DFT results

1. zirconium silicate (space group Cmmm): PBEsol volume per atom 10.3 A^3/atom [lab value: ZrSiO4 (I41/amd): volume = 10.86 Å³/atom (diffraction)]
2. Sc4N3F3 (space group C2): LDA heat of formation -2.83 eV/atom
3. hexagonal-diamond Ge (space group P63/mmc), +1.5% biaxial strain in the (0001) plane: PBE (remark: doubtful; without LO-TO splitting) highest-frequency Γ mode without LO–TO splitting 277 cm⁻¹ [lab value: unstrained Ge (4-layer polytype, P63/mmc): highest zone-centre phonon = 299 cm⁻¹ (powder, Raman)]
4. pyrite-type zinc diselenide: HSE06 theoretical smallest direct gap 1.875 eV